DFT-LDA run on InGaAlAs₃ (Imm2) finished: directional harmonic mean hole mass ⟨1/mh*⟩⁻¹ = 0.094 mₑ
OFR2 run on fluorite-type PtSn₂, -1.2% biaxial strain in the (110) plane finished: volume per atom = 22 Å^3/atom [measured: unstrained PtSn2 (Fm-3m): volume = 22.19 Å³/atom (diffraction)]
r2SCAN meta-GGA run on MgV2S4 (C2/m), on the lattice of MgV2Se4 finished: magnetization M = 0.6 μB per atom
HSE06 hybrid DFT run on LiRuIn2 (Fm-3m) finished: mean density of states in a window of roughly ±0.2 eV centred on EF = 0.405 states/eV per atom, ⟨vF⟩ = 8.009 10⁵ m/s
PET-OMAD-S (machine-learned potential) run on BaAl₂Se₂Te₂ (Cccm), -2% uniaxial strain along [100] finished: volume per atom = 31 Å^3/atom
r2SCAN meta-GGA run on Nb₂CuCS₂ (P3m1), -1.5% biaxial strain in the (11-20) plane, other dimensions held finished: lowest zone-center optical phonon frequency (negative if imaginary) = 98.77 1/cm
HSE06 hybrid DFT run on NiAl₄Ga (P4/mmm), on the lattice of NiAl4Si finished: calculated energy band gap = 0.0 eV
vdW-DF2 run on ordered GaSe₀.₅S₀.₅ (P3m1), +1.5% uniaxial strain along [1-100] finished: volume per atom = 26 Å^3/atom
r2SCAN+D3(BJ) run on Ta₂Nb₃CN₄ (P3m1) finished: volume per atom = 11 Å^3/atom
r2SCAN+rVV10 run on Ti₂PdRhZn₂In₂ (P4̄m2) finished: calculated energy band gap = 0.0 eV
DFT (PBEsol) run on Ba2LuAsO6 (Fm-3m) finished: static k value = 20
DFT (PBEsol) run on W₂Ru₃Ag₃ (Amm2), on the lattice of W2Ru3Ir3 finished: dimensionless electron–phonon coupling λel-ph = 0.375, electronic MFP λe (T = 300 K) = 4.909 nm
HSE06 hybrid DFT run on Ca₂La₄Mn₂ON (I4/mmm) finished: mean density of states in a window of roughly ±0.2 eV centred on EF = 0.644 states/eV per atom, spin polarization around the Fermi energy = -4.70 %, maximum local spin moment = 5.029 μ_B
r2SCAN meta-GGA run on Cs₂AuI (R3̄m) finished: calculated direct band gap = 3.464 eV
r2SCAN+rVV10 run on TiPb₂O₆ (P3̄1m) finished: volume per atom = 12 Å^3/atom
DFT-LDA run on MoCo (P4/mmm), +2% biaxial strain in the (001) plane, other dimensions held finished: lowest zone-center optical phonon frequency (negative if imaginary) = 168.9 1/cm
DFT (PBEsol) run on LiSr2NSe (P4/mmm) finished: lowest zone-center optical phonon frequency (negative if imaginary) = 50.54 1/cm, optical absorption threshold at 10 per micron = 2.098 eV, reflectance at 589 nm = 25.81 %, refractive index at 589 nm = 2.981, k (589 nm) = 0.473, refractive index at 193 nm = 1.779
r2SCAN meta-GGA run on Au7Pt (Fm-3m) finished: enthalpy of formation = 0.0 eV/atom
r2SCAN meta-GGA run on HfSeH₂ (Pmn2₁), -1% uniaxial strain along [100] finished: lowest zone-center optical phonon frequency (negative if imaginary) = 89.88 1/cm
rSCAN run on MgY₂Al (Fm3̄m) finished: mean density of states in a window of roughly ±0.2 eV centred on EF = 0.535 states/eV per atom, ⟨vF⟩ = 3.947 10⁵ m/s
DFT (PBEsol) run on Sr2ScAgF8 (I4/mmm) finished: single-crystal elastic constant C33 = 153.6 GPa, single-crystal elastic constant C44 = 20.01 GPa, Hill-averaged Poisson ratio = 0.354, isotropic aggregate VP = 5.039 km s⁻¹, aggregate shear-wave velocity VS = 2.393 km s⁻¹, Debye temperature from elastic constants = 330.8 K
rVV10 run on PbMgS₂ (C2/m) (remark: doubtful: it relaxed to a cell whose proportions differ from the given one's by over 8%) finished: K0 = 63 GPa
rigid-ion Morse (force field) run on SrZnO₂ (strontium zinc oxide) (Pnma), at 8 GPa finished: volume per atom = 13 Å^3/atom [measured: SrZnO2 (Pnma) at ambient pressure: volume = 13.90 Å³/atom (diffraction)]
r2SCAN meta-GGA run on Ag₂SnSSe₂ (Cmc2₁) (remark: doubtful: the gap is so narrow that the bands may be inverted) finished: directional harmonic mean hole mass ⟨1/mh*⟩⁻¹ = 1.205 mₑ